Computed values

ScAlIr2 (P4/mmm) by TPSS -> mean density of states in a window of roughly ±0.4 eV centred on E_F 0.182 states/eV per atom
Heusler FeCo2In (#225) by DFT-LDA -> mean density of states in a window of roughly ±0.2 eV centred on E_F 0.404 states/eV per atom, mean Fermi speed 4.838 10⁵ m/s, spin polarization near E_F 12.09 %, maximum local spin moment 2.782 μB
PtAlO2 (R-3m) by DFT (PBEsol) -> formation energy -2.03 eV atom⁻¹
cubic La2InCu (#225) by HSE06 hybrid DFT -> V/N 28.9 A^3/atom
Zr3PtRh2Zn3 (P-62m) by r2SCAN meta-GGA -> bulk elastic modulus 156 GPa
rhombohedral TeSeO6 (#148), +2.4% [0001] uniaxial strain, lateral dimensions fixed by PET-OMAD-S+D3(BJ) (machine-learned potential) -> E_strain 4.988 meV atom⁻¹, uniaxial normal stress (compression negative) 6.206 GPa
tetragonal Ba2In2O5 (#121) by r²SCAN+D3(BJ) -> ε(0) 15.6
rhombohedral Ba2BiI (#166) by HSE06 hybrid DFT (remark: doubtful: it includes the strain energy of another functional's geometry) -> formation energy -1.56 eV atom⁻¹
triclinic Li2ZnGeTe2Se2 (#1) by vdW-DF-C09 (remark: doubtful) -> CBM effective mass 0.56 m_e
monoclinic HfCl2IBr (#7) by DFT-LDA -> bulk elastic modulus 17 GPa
Ga3AlP2Sb2 (P3m1) by r2SCAN meta-GGA (remark: without LO-TO splitting) -> highest phonon wavenumber at q = 0 (without LO–TO splitting) 419 cm^-1
monoclinic KLa2NbO6 (#12), ε_biax = -2% in the (001) plane by PET-MAD-S 1.6 (machine-learned potential) -> lowest zone-center optical phonon frequency (negative if imaginary) 96.97 cm^-1
orthorhombic Ti4Mo3Cu (#47) by BEEF-vdW (remark: doubtful: it includes the strain energy of another functional's geometry) -> formation energy -0.08 eV atom⁻¹
Pt2CuZn (Pmm2) by WC (remark: doubtful: it includes the strain energy of another functional's geometry) -> formation energy -0.28 eV atom⁻¹
orthorhombic Ca2MgVO4 (#65) by r2SCAN meta-GGA (remark: not the ground state) -> formation energy -2.76 eV atom⁻¹
HgO (P3221) by rVV10 -> V/N 17.1 A^3/atom; vs observed: HgO (Imm2): volume = 16.13 Å³/atom (diffraction)